At the PBEsol, Reuss's bound at 300 K level, lithium copper sulfide (Li₅Cu₃S₄) in No. 6 shows a Reuss lower bound on the bulk modulus at T = 300 K from GGA-PBEsol of 60.8 GPa. According to PBEsol, Reuss's bound at 300 K, Al2SiCN2 in R3m has a Reuss lower bound on the bulk modulus at T = 300 K from GGA-PBEsol of 200.5 GPa. According to PBEsol, Reuss's bound at 300 K, ordered Cs₀.₈K₀.₂F in No. 166 has a Reuss lower bound on the bulk modulus at T = 300 K from GGA-PBEsol of 22 GPa. According to PBEsol, Reuss's bound at 300 K, Sc3Zr5Co4Si8 in Pm has a Reuss lower bound on the bulk modulus at T = 300 K from GGA-PBEsol of 146.8 GPa. At the PBEsol, Reuss's bound at 300 K level, scandium hafnium oxide (Sc₂Hf₅O₁₃) in No. 1 shows a Reuss lower bound on the bulk modulus at T = 300 K from GGA-PBEsol of 200 GPa. According to PBEsol, Reuss's bound at 300 K, cobalt aluminum oxide (CoAl₃O₆) in No. 146 has a Reuss lower bound on the bulk modulus at T = 300 K from GGA-PBEsol of 238 GPa. According to PBEsol, Reuss's bound at 300 K, lutetium iridium boride (LuIr₂B₂) in No. 70 has a Reuss lower bound on the bulk modulus at T = 300 K from GGA-PBEsol of 204.9 GPa. According to PBEsol, Reuss's bound at 300 K, α-CsCl in No. 221 has a Reuss lower bound on the bulk modulus at T = 300 K from GGA-PBEsol of 14.6 GPa. In experiments on CsCl (Pm-3m), the bulk modulus is 18.27 GPa (cesium chloride, single crystal, from stiffness constants). At the PBEsol, Reuss's bound at 300 K level, lutetium zinc zirconium oxide (Lu₂ZnZrO₆) in No. 36 shows a Reuss lower bound on the bulk modulus at T = 300 K from GGA-PBEsol of 170.1 GPa. At the PBEsol, Reuss's bound at 300 K level, RuPdPt₇Pb intermetallic in No. 139 shows a Reuss lower bound on the bulk modulus at T = 300 K from GGA-PBEsol of 228.3 GPa. At the PBEsol, Reuss's bound at 300 K level, LiSrSF in P4/nmm shows a Reuss lower bound on the bulk modulus at T = 300 K from GGA-PBEsol of 50 GPa. According to PBEsol, Reuss's bound at 300 K, FeAl₃ intermetallic in No. 136 has a Reuss lower bound on the bulk modulus at T = 300 K from GGA-PBEsol of 111.8 GPa. According to PBEsol, Reuss's bound at 300 K, sodium silver oxide (Na₃AgO₂) in No. 72 has a Reuss lower bound on the bulk modulus at T = 300 K from GGA-PBEsol of 49 GPa. At the PBEsol, Reuss's bound at 300 K level, BaSiN₂ in No. 64 shows a Reuss lower bound on the bulk modulus at T = 300 K from GGA-PBEsol of 94.2 GPa. At the PBEsol, Reuss's bound at 300 K level, potassium sodium indium arsenide (K₂NaInAs₂) in No. 72 shows a Reuss lower bound on the bulk modulus at T = 300 K from GGA-PBEsol of 19.7 GPa. According to PBEsol, Reuss's bound at 300 K, Lu₃Rb₃Te₂S₄ in No. 164 has a Reuss lower bound on the bulk modulus at T = 300 K from GGA-PBEsol of 39 GPa. According to PBEsol, Reuss's bound at 300 K, chalcopyrite CuBS₂ has a Reuss lower bound on the bulk modulus at T = 300 K from GGA-PBEsol of 123 GPa. According to PBEsol, Reuss's bound at 300 K, Pd₄Sn₇Bi intermetallic in No. 215 has a Reuss lower bound on the bulk modulus at T = 300 K from GGA-PBEsol of 86 GPa. According to PBEsol, Reuss's bound at 300 K, Th₂ScPSe₄ in No. 15 has a Reuss lower bound on the bulk modulus at T = 300 K from GGA-PBEsol of 67 GPa. According to PBEsol, Reuss's bound at 300 K, Ta₄W₃ intermetallic in No. 139 has a Reuss lower bound on the bulk modulus at T = 300 K from GGA-PBEsol of 246.8 GPa. At the PBEsol, Reuss's bound at 300 K level, barium beryllium oxide (BaBe₃O₄) in No. 190 shows a Reuss lower bound on the bulk modulus at T = 300 K from GGA-PBEsol of 134 GPa. According to PBEsol, Reuss's bound at 300 K, yttrium iridium boride (Y₂Ir₅B₄) in No. 69 has a Reuss lower bound on the bulk modulus at T = 300 K from GGA-PBEsol of 224.7 GPa. At the PBEsol, Reuss's bound at 300 K level, strontium lead zirconium sulfide (SrPbZr₂S₆) in No. 26 shows a Reuss lower bound on the bulk modulus at T = 300 K from GGA-PBEsol of 73 GPa. According to PBEsol, Reuss's bound at 300 K, Ba₃AsI₃ in No. 214 has a Reuss lower bound on the bulk modulus at T = 300 K from GGA-PBEsol of 14 GPa. At the PBEsol, Reuss's bound at 300 K level, barium tin sulfide (BaSnS₂) in No. 14 shows a Reuss lower bound on the bulk modulus at T = 300 K from GGA-PBEsol of 20.7 GPa. At the PBEsol, Reuss's bound at 300 K level, praseodymium tantalum nitride (Pr₃Ta₂N₆) in No. 139 shows a Reuss lower bound on the bulk modulus at T = 300 K from GGA-PBEsol of 171.4 GPa. At the PBEsol, Reuss's bound at 300 K level, CuPS3 in C2221 shows a Reuss lower bound on the bulk modulus at T = 300 K from GGA-PBEsol of 37.8 GPa. According to PBEsol, Reuss's bound at 300 K, MgAlSiN3 in P21 has a Reuss lower bound on the bulk modulus at T = 300 K from GGA-PBEsol of 179 GPa. According to PBEsol, Reuss's bound at 300 K, sodium nickel aluminum oxide (NaNi₂AlO₆) in No. 12 has a Reuss lower bound on the bulk modulus at T = 300 K from GGA-PBEsol of 46.2 GPa. At the PBEsol, Reuss's bound at 300 K level, hexagonal LaPO₄ shows a Reuss lower bound on the bulk modulus at T = 300 K from GGA-PBEsol of 93 GPa. Experimentally, LaPO4 (P21/c) has a bulk modulus of 117 GPa (polycrystal). At the PBEsol, Reuss's bound at 300 K level, KRh2GeP in Pnma shows a Reuss lower bound on the bulk modulus at T = 300 K from GGA-PBEsol of 32 GPa. According to PBEsol, Reuss's bound at 300 K, calcium platinum oxide (CaPt₃O₆) in No. 65 has a Reuss lower bound on the bulk modulus at T = 300 K from GGA-PBEsol of 194 GPa.